Simulation summary

Formula  Symmetry  Case  Functional  Remark  Result  measured
FrAg2CuS2  C2/m  -  r2SCAN  -  hole mass (harmonic mean over directions) 0.692 m_e; shear modulus (Hill average) 7.58 GPa; Young's modulus (Hill average) 18.86 GPa; Poisson's ratio (Hill average) 0.244; longitudinal speed of sound in a polycrystal 2.105 km/s  -
TaZrSr2O6  I4/m  -  SevenNet-0 (machine-learned potential)  -  volume 13.9 Å³ per atom  -
ordered Ta0.5Nb0.5N  Imm2  -3% biaxial strain in the (001) plane, other dimensions held  PBEsol  doubtful  mean electronic relative permittivity 21.51; long-wavelength refractive index (mean over directions) 4.638  -
NaKRbSb  P-6m2  -  r2SCAN  -  theoretical smallest direct gap 0.765 eV  -
NiMg4O5  C2/m  spins 120° spiral  PBEsol+U  -  largest spin moment on one atom 1.659 μB; energy relative to the parallel start 4.486 meV per Ni atom  -
LaSH  P-6m2  -  PBEsol  -  elastic Debye temperature 403.2 K  -
RuCoCe2Si2  P-4m2  -  r2SCAN  -  volume 19.2 Å³ per atom  -
Pb7S5Se2  C2/m  +3% biaxial strain in the (001) plane, other dimensions held  PET-MAD-S 1.6 (machine-learned potential)  -  energy relative to the unstrained cell 17.47 meV/atom; mean in-plane stress, positive in tension 3.175 GPa  -
Pb3Ba  R-3m  +0.75% uniaxial strain along [0001]  r2SCAN  -  mean transverse strain -0.212 %  -
SnZnCuAgTe4  Ama2  -  EV93  -  density of states within about 0.4 eV of the Fermi level 0.262 states/eV per atom  -
HfNiSi3  Cmmm  -  PET-OMat-S (machine-learned potential)  -  formation energy -0.54 eV per atom  -
C10H10F6IN2P  C2/m  -  r2SCAN+D3(BJ)  -  formation energy -0.74 eV per atom  -
ordered Cd0.5Mg0.5Se  Pmmn  on the lattice of PbMgSe2  HSE06  -  theoretical smallest direct gap 1.173 eV; median energy of the optical transitions 4.539 eV  -
Li4HF3  Pm-3m  +1.5% uniaxial strain along [111]  LDA  -  hole mass (harmonic mean over directions) 1.844 m_e; energy relative to the unstrained cell 0.382 meV/atom; uniaxial stress, positive in tension 2.121 GPa  -
ordered Ta0.75Nb0.25N  Imm2  +1% biaxial strain in the (010) plane, other dimensions held  rSCAN  -  density of states within about 0.2 eV of the Fermi level 0.035 states/eV per atom  -
GaAl2Se3  C2/m  -  rev-vdW-DF2  -  formation energy -0.68 eV per atom  -
Al3Ir7  C2/m  +2% biaxial strain in the (010) plane, other dimensions held  PET-OMat-S (machine-learned potential)  -  energy relative to the unstrained cell 18.55 meV/atom; mean in-plane stress, positive in tension 9.828 GPa  -
ZrLi4S4  I-42m  -  HSE06+BSE  -  binding energy of the lowest direct exciton 1.200 eV; energy of the lowest bright exciton 3.299 eV; onset of strong absorption (10 per μm) 3.239 eV; reflectance at 589 nm 14.45 %; refractive index at 589 nm 2.226  -
Zn4O3S  I-42m  -0.8% uniaxial strain along [110]  B3LYP  -  theoretical band gap 2.64 eV  -
ZnSiO3 (zinc metasilicate)  Pmma  -  rev-vdW-DF2  -  theoretical smallest direct gap 2.589 eV  -
orthorhombic Al6Mn  -  +1.2% shear strain between [001] and [100]  r2SCAN-L  -  density of states within about 0.4 eV of the Fermi level 0.337 states/eV per atom  -
21H-carborundum  -  -3% biaxial strain in the (0001) plane  r2SCAN  -  volume 9.8 Å³ per atom  unstrained SiC (24-layer polytype, R3m): volume = 10.37 Å³/atom (diffraction)
TiNiGe  P-62m  -  revTPSS  -  density of states within about 0.2 eV of the Fermi level 0.648 states/eV per atom  -
EuSi2 (europium disilicide)  I41/amd  -  PBEsol  -  lowest optical phonon at the zone centre (negative if imaginary) 99.71 cm⁻¹  -